With HSE06+D3, we obtain for C6H12N2O8 in P-1 (at 4 GPa) a lattice parameter a of 5.687 Å, a lattice parameter b of 5.950 Å, a length of lattice vector c of 7.008 Å, a density ρ of 1.908 g/cm^3, an average nearest-neighbor distance of 1.120 Å and a min. O–1NN distance of 1.000 Å. Experiment gives C6H12N2O8 (P-1) a = 6.149, b = 6.198, c = 7.364 Å (single crystal, 120 K, single-crystal X-ray diffraction, on the paper's own axes). Calculations on Fe2NiAlC in P4/mmm with DFT-r2SCAN (remark: doubtful) yield a volume of 10.8 Å³ per atom. With DFT-r2SCAN, we obtain for CaCoS2O8 in C2/m a formation energy of -1.93 eV atom⁻¹. Calculations on CrZn3 in I4/mmm (spins alternating (100) planes) with DFT-HSE06 (remark: doubtful: it includes the strain energy of another functional's geometry) yield a ΔE vs. ferromagnetic start of 83.76 meV per Cr atom. With DFT-HSE06, we obtain for PbCd2ZnSe4 in Pm (Pm order with 62% unlike pairs) a calculated bandgap of 1.32 eV. Calculations on LaCoC2 in P4/nmm (on the lattice of ScCoC2) with DFT (LDA) yield a calculated bandgap of 0.00 eV. With MACE-MPA-0 (machine-learned potential), we obtain for Ti4Co in Ibam a formation energy of -0.11 eV atom⁻¹. Calculations on TiCr2AlC2 (chromium titanium aluminium carbide) in P63/mmc (+3.38% shear strain between [11-20] and [0001]) with PBEsol+DMFT yield a largest persistent d-electron local moment in the paramagnet of 0.564 μB, a max. instantaneous d moment of 1.983 μB and a mass enhancement m*/m of 1.534.